First-principles data

Q: What does vdW-DF-C09 give for the cadmium zinc selenide CdZnSe₂ (P6₃mc, No. 186) (+3% (0001) biaxial strain)?
A: The me* is 0.08 mₑ.

Task: estimate the GW (G₀W₀@PBE) result for the magnesium zinc oxide MgZnO₂ (P3m1, No. 156).
Answer: computed bandgap 3.45 eV
Experimentally, MgZnO2 (alloy, P63mc) has a band gap of 4.5 eV (film).

Q: What does DFT-PBEsol give for MgAg2Al (Fm-3m)?
A: The formation energy is -0.21 eV atom⁻¹.

Q: What does DFT-r2SCAN give for the indium gallium aluminum antimonide InGa₂AlSb₄ (Pmm2, No. 25) (under 2 GPa pressure)?
A: The computed bandgap is 0.77 eV.

Q: What does DFT-PBE give for the strontium hafnium tantalum oxide SrHfTa₂O₈ (Cm, No. 8) (remark: doubtful: it includes the strain energy of another functional's geometry)?
A: The formation energy is -3.11 eV atom⁻¹.

Task: estimate the MACE-MPA-0 (machine-learned potential) result for intermetallic CoAuZn₃ (P3m1, No. 156).
Answer: elastic modulus C44 30.08 GPa

Task: estimate the PET-MAD-S 1.6 (machine-learned potential) result for the lanthanum zinc silicide LaZn₃Si₂ (P6/mmm, No. 191).
Answer: shear modulus (VRH average) 27.84 GPa, E_VRH 75.38 GPa, elastic modulus C11 125.7 GPa, elastic modulus C12 64.94 GPa, elastic modulus C13 61.64 GPa and elastic modulus C33 147.8 GPa

Task: estimate the DFT-PBEsol result for aluminum tantalate (AlTaO₄) (P2/c, No. 13).
Answer: ΔE relative to Pnc2 -28.97 meV per atom

Q: What does PBEsol0 give for zinc blende cadmium sulfide (F4̄3m, No. 216) (+0.75% (111) biaxial strain)?
A: The computed bandgap is 2.62 eV.
In experiments on unstrained CdS (sphalerite, F-43m), the band gap is 2.42 eV (298 K).

Task: estimate the DFT-PBE result for the manganese cobalt telluride MnCoTe (F4̄3m, No. 216).
Answer: formation energy -0.06 eV atom⁻¹

Q: What does DFT-PBEsol give for Cd₂Zn₃S₃Te₂ (R3m, No. 160) (+1% (112̄0) biaxial strain)?
A: The E_strain is 1.125 meV per atom and the mean biaxial stress (tension positive) is 0.896 GPa.

Task: estimate the DFT-PBE result for the lutetium aluminum oxide LuAl₃O₆ (R3, No. 146) (+0.75% (112̄0) biaxial strain).
Answer: E_strain 1.022 meV per atom and mean biaxial stress (tension positive) 2.416 GPa

Task: estimate the DFT-PBE result for Ge₃SiO₈ (C2, No. 5) (+0.8% (010) biaxial strain).
Answer: wavenumber of the lowest-lying optical phonon at the Brillouin zone centre (negative if imaginary) 65.74 cm^-1, average high-frequency dielectric constant 2.692 and orientationally averaged refractive index in the long-wavelength limit 1.641

Q: What does PBE+D3(BJ) give for Ti₄S₅Se₃ (P3m1, No. 156) (P3m1 ordering, 15% unlike pairs)?
A: The cell volume per atom is 19.4 Å³ per atom.

Task: estimate the vdW-DF-C09 result for Sr2TiSnO6 (P4/mmm) (at 8 GPa).
Answer: cell volume per atom 12.3 Å³ per atom

Q: What does rev-vdW-DF2 give for GeSi₃C₃Sn (P3m1, No. 156) (under 3 GPa pressure)?
A: The relative change in volume ΔV/V0 is -2.564 %.

Q: What does PBE0@PBE give for the cesium rubidium gold germanide CsRb₅Au₂Ge₈ (Pmm2, No. 25) (remark: doubtful: the step to a band edge, which was taken from another method's bands, may not hold here)?
A: The computed bandgap is 1.97 eV.

Q: What does PET-OMat-S (machine-learned potential) give for the cadmium tin lead chloride CdSnPbCl₆ (P312, No. 149)?
A: The cell volume per atom is 29.6 Å³ per atom.

Task: estimate the DFT-r2SCAN result for hexagonal close-packed palladium (remark: without LO-TO splitting).
Answer: highest phonon wavenumber at q = 0 (without LO–TO splitting) 213 cm^-1

Task: estimate the DFT-r2SCAN result for a sheet of GaSb (remark: doubtful).
Answer: DOS near EF (about ±0.2 eV) 0.088 states/eV per atom

Task: estimate the PET-OMat-S (machine-learned potential) result for InGaAsSb (R3m, No. 160) (uniaxially strained by +1% along [0001]).
Answer: cell volume per atom 30.3 Å³ per atom

Q: What does WC give for the lead tin sulfide Pb₆SnS₇ (R3̄m, No. 166) (under 3 GPa pressure) (remark: doubtful: the gap is so narrow that the bands may be crossed or inverted)?
A: The computed direct band gap is 0.025 eV.

Task: estimate the DFT-PBEsol result for ZrHfO4 (I-4m2) (+1.5% biaxial strain in the (001) plane) (remark: without LO-TO splitting).
Answer: highest phonon wavenumber at q = 0 (without LO–TO splitting) 599 cm^-1

Q: What does DFT-PBE give for FePtNi2 (Pmmm)?
A: The formation energy is -0.10 eV atom⁻¹.